Computed values

LiScPtSn (F$\bar{4}$3m), +2% (001) biaxial strain; MACE-MPA-0 (machine-learned potential); volume per atom 17 A^3/atom
AlBrI$_{2}$ (P$\bar{1}$); DFT-LDA; volume per atom 36 A^3/atom
SnSi$_{3}$ (P$\bar{6}$m2); r2SCAN meta-GGA; volume per atom 23 A^3/atom
Be4ZnCdSe6 (P1); GGA-PBEsol; volume per atom 19 A^3/atom
Au$_{4}$Ag (I4/mmm); EAM (force field); volume per atom 17 A^3/atom
Fr4Br3I (Cmmm); PET-MAD-S 1.6 (machine-learned potential) (remark: doubtful: it relaxed to a cell whose proportions differ from the given one's by over 8%); volume per atom 53 A^3/atom
TaNbN$_{2}$ (Amm2); HSE06 hybrid DFT; volume per atom 10 A^3/atom
ZrNb$_{2}$Mo (P4/mmm); PET-OMat-S (machine-learned potential); volume per atom 19 A^3/atom
YTi$_{2}$N$_{3}$ (I4/mmm), at 1.5 GPa; DFT-LDA; volume per atom 11 A^3/atom
MgHg$_{4}$STe$_{4}$ (Imm2), uniaxial strain ε = -2% along [001]; HSE06 hybrid DFT; volume per atom 32 A^3/atom
Sc$_{3}$Pd$_{2}$Pt (P4/mmm); HSE06 hybrid DFT; volume per atom 18 A^3/atom
Sr$_{2}$LuPO$_{6}$ (Fm$\bar{3}$m), starting from the R$\bar{3}$ structure; r2SCAN meta-GGA; volume per atom 12 A^3/atom
SrAu$_{4}$ZnIn (I$\bar{4}$m2); GAM; volume per atom 22 A^3/atom
Zn$_{2}$Cd$_{3}$SSe$_{4}$ (Imm2); GGA-PBEsol; volume per atom 25 A^3/atom
In$_{3}$AlAs$_{4}$ (P$\bar{4}$3m); GGA-PBEsol; volume per atom 27 A^3/atom
Y6MoO12 (R-3), -3% uniaxial strain along [11-20]; PET-MAD-S 1.6 (machine-learned potential); volume per atom 13 A^3/atom
Al$_{2}$B$_{2}$As$_{3}$P (Pm); AM05; volume per atom 17 A^3/atom
Mg$_{2}$LuAg (F$\bar{4}$3m); SevenNet-l3i5 (machine-learned potential); volume per atom 22 A^3/atom
HfTiIr$_{2}$Zn$_{2}$Ga$_{2}$ (P$\bar{4}$m2); HSE06 hybrid DFT; volume per atom 15 A^3/atom
SrCaPb2TeSe2S (Pm); HSE06 hybrid DFT; volume per atom 30 A^3/atom
Ba$_{3}$PtO$_{4}$ (I4/mmm), +1% (001) biaxial strain; DFT-LDA; volume per atom 17 A^3/atom
TaNbMo2 (F-43m); SevenNet-l3i5 (machine-learned potential); volume per atom 17 A^3/atom
Al (aluminum) (I4/mmm); vdW-DF3-opt1; volume per atom 17 A^3/atom [observed: Al (Fm-3m): volume = 16.41 Å³/atom (diffraction)]
AlNbO$_{4}$ (aluminium niobate) (I$\bar{4}$m2), +1% (001) biaxial strain; SCAN; volume per atom 11 A^3/atom